Calculated properties

CuSe (space group P4/nmm), +1.6% uniaxial strain along [110], other dimensions held by r²SCAN+rVV10 (remark: without LO-TO splitting) => maximum zone-center phonon frequency (no LO-TO splitting) 234 cm^-1 [experiment: unstrained CuSe (hexagonal CuSe, P63/mmc): highest zone-centre phonon = 262 cm⁻¹ (powder, micro-Raman spectroscopy)]
Sr2HfZrO6 (space group Pmm2) by HSE06@PBE => computed smallest direct gap 5.751 eV
Mg1 O4 Zn3 (space group Amm2), +2% uniaxial strain along [100] by GGA-PBEsol => a-axis length 3.329 angstrom, b-axis length 7.722 angstrom, unit cell dimension c 7.719 angstrom, mass per unit volume 4.761 g/cm3, mean nearest-neighbour distance 1.950 angstrom, minimum first-shell coordination distance d_min of Zn 1.944 angstrom
B1 BaSe, +1.2% uniaxial strain along [111] by PBE0 => computed bandgap 3.50 eV [experiment: unstrained BaSe (NaCl structure, Fm-3m): band gap = 3.42 eV (2 K, indirect, X-Gamma)]